We ran LDA on a neutral Cl self-interstitial in beta-ZrNCl (24-atom cell) (remark: doubtful) and found that its net spin magnetisation per cell is 0.500 Bohr magnetons and its max. atomic spin moment ms is 0.226 Bohr magnetons.
We ran PBE on rhombohedral ordered Cd₀.₅Hg₀.₅Te (11-20) (#160) (9.4 Å film) and found that its VBM depth below vacuum is 5.14 eV.
When Bi2Se2IBr (Pmn21) is calculated with MS2 (remark: doubtful: it relaxed to a cell whose proportions differ from the given one's by over 8%), the E_f is -0.52 eV per atom.
When a sheet of Sb2S3 (R-3m) (1 layer) is calculated with PBE+D3, the energy of cleavage is 0.34 J/m2.
When P substituting for Se in a sheet of MoSe2 (7.14% P) is calculated with PBEsol (remark: doubtful), the net spin magnetisation per cell is 1 Bohr magnetons and the max. atomic spin moment ms is 0.192 Bohr magnetons.
We ran HSE06@PBE on a two-dimensional structure of monoclinic ordered In₀.₅Ga₀.₅Se₀.₅Te₀.₅ (#8) (1 layer) and found that its CBM depth below vacuum is 3.91 eV.
When hexagonal HfMoN₂ (11-20) (#187) (5.4 Å film) is calculated with PBEsol, the vacuum work function is 3.55 eV.
When the (0001) surface of Te (P3121) (6.0 Å film) is calculated with LDA, the theoretical minimum vertical band gap is 1.010 eV. In experiments on bulk Te (trigonal, P3121), the band gap is 0.32 eV (quoted from earlier literature).
When a neutral O-site vacancy (site 4 of 4) in monoclinic ordered Ge₀.₅Si₀.₅O₂ (#4) (24-atom cell) is calculated with LAK, the theoretical maximum gap around the Fermi energy is 5.179 eV and the theoretical highest occupied to lowest unoccupied eigenvalue gap is 5.179 eV.
We ran WC on hexagonal In (0001) (#194) (8.1 Å film) (remark: doubtful: it includes the strain energy of another functional's geometry) and found that its specific surface energy is 0.39 J/m2. When In (I4/mmm) is measured, the mean surface energy is 0.63 J/m² (generally measured just below the melting point).
When the (11-20) surface of HfSn (R-3m) (8.0 Å film) is calculated with PBEsol, the vacuum work function is 3.74 eV.
We ran PBE+D3(BJ) on monoclinic Mo₃S₄Se₂ (#8) and found that its V/N is 18.2 Å³ per atom.